Computed values

Task: estimate the MACE-MPA-0 (machine-learned potential) result for Zn8S7Se [P3m1, No. 156] (-1.5% isotropic strain within the (0001) plane).
Answer: mean atomic volume 20.2 Å³/atom

Q: What does PBE+D3(BJ) give for 1T-HfSe2?
A: The mean atomic volume is 24.2 Å³/atom.

Q: What does LDA give for Ge2Sb2STe4 [Cm, No. 8]?
A: The mean atomic volume is 28.6 Å³/atom.

Task: estimate the PBEsol result for yttrium scandium indium nitride (YSc2InN4) [Pmm2, No. 25] (-1% isotropic strain within the (001) plane).
Answer: mean atomic volume 12.2 Å³/atom

Task: estimate the PBEsol result for tetragonal BaTiO3 [P4mm, No. 99].
Answer: mean atomic volume 12.8 Å³/atom
Experiment gives it a volume of 12.81 Å³/atom (298 K, diffraction).

Task: estimate the PET-MAD-S 1.6 (machine-learned potential) result for Hf5SiN8 [R-3m].
Answer: mean atomic volume 12.3 Å³/atom

Task: estimate the MACE-MPA-0 (machine-learned potential) result for cesium manganese tin telluride (Cs2MnSnTe4) [Fddd, No. 70] (+2.4% uniaxial deformation along [010]).
Answer: mean atomic volume 44.9 Å³/atom
Experimentally, unstrained Cs2MnSnTe4 (Fddd) has a volume of 41.67 Å³/atom (diffraction).

Task: estimate the MACE-MPA-0 (machine-learned potential) result for PdSn intermetallic [Pnma, No. 62] (-0.5% isotropic strain within the (010) plane).
Answer: mean atomic volume 19.9 Å³/atom
In the lab, unstrained PdSn (Pnma) shows a volume of 18.74 Å³/atom (diffraction).

Q: What does GFN1-xTB (tight binding) give for 4H-Ge?
A: The mean atomic volume is 24.4 Å³/atom.
Experimentally, Ge (Fd-3m) has a volume of 22.64 Å³/atom (298 K, diffraction).

Task: estimate the r2SCAN+rVV10 result for Au4In3Sn intermetallic [Pmm2, No. 25].
Answer: mean atomic volume 21.0 Å³/atom

Q: What does PBE give for gallium lutetium aluminum oxide (Ga2LuAlO6) [R3, No. 146]?
A: The mean atomic volume is 10.5 Å³/atom.

Q: What does PBE give for tetragonal LaC2 [I4/mmm, No. 139] (-0.8% uniaxial deformation along [001])?
A: The mean atomic volume is 17.0 Å³/atom.
In the lab, unstrained LaC2 (I4/mmm) shows a volume of 16.95 Å³/atom (diffraction).

Q: What does PBEsol give for Ag2CuIn intermetallic [P3m1, No. 156] (+1.5% isotropic strain within the (0001) plane)?
A: The mean atomic volume is 17.2 Å³/atom.

Q: What does PW91 give for chromium telluride (Cr3Te) [Fm-3m, No. 225] (remark: doubtful)?
A: The mean atomic volume is 14.0 Å³/atom.

Task: estimate the r²SCAN result for PbSc2B2O7 [R32, No. 155] (-2% uniaxial deformation along [0001]).
Answer: mean atomic volume 16.7 Å³/atom

Task: estimate the MACE-MPA-0 (machine-learned potential) result for hexagonal VSi2.
Answer: mean atomic volume 12.6 Å³/atom
Experiment gives it a volume of 12.82 Å³/atom (diffraction).